* cadmium mercury telluride CdHg4Te5 (I-4, #82): Stillinger-Weber (force field) incompressibility 42 GPa
* rubidium rhodium telluride RbRhTe2 (R-3m, #166): PET-MAD-S 1.6 (machine-learned potential) incompressibility 40 GPa
* KLiHgSe2 (I-4m2): PET-OMAD-S (machine-learned potential) incompressibility 24 GPa
* Ti-Nb-Pd compound TiNbPd2 (P4/mmm, #123): GGA-PBEsol incompressibility 194 GPa
* Ba3Al2Zn (P4/mmm): GGA-PBEsol incompressibility 26 GPa
* Ag-Pt-Zn compound Ag2Pt3Zn (P4/mmm, #123): HSE incompressibility 166 GPa
* MgCdZn2Se4 (I-42m): GGA-PBEsol incompressibility 56 GPa
* scheelite-type YVO4 (I4_1/a, #88): GGA-PBEsol incompressibility 154 GPa [experimental value: bulk modulus 138 GPa (powder, high-pressure XRD)]
* Zr2CN (R-3m, #166): GGA-PBEsol incompressibility 252 GPa
* CdIn2SnO6 (R3): SevenNet-0 (machine-learned potential) incompressibility 143 GPa
* Mg-Nb-Cu compound MgNbCu4 (F-43m, #216): optPBE-vdW incompressibility 123 GPa
* Co3Cu (P4/mmm): SevenNet-l3i5 (machine-learned potential) incompressibility 157 GPa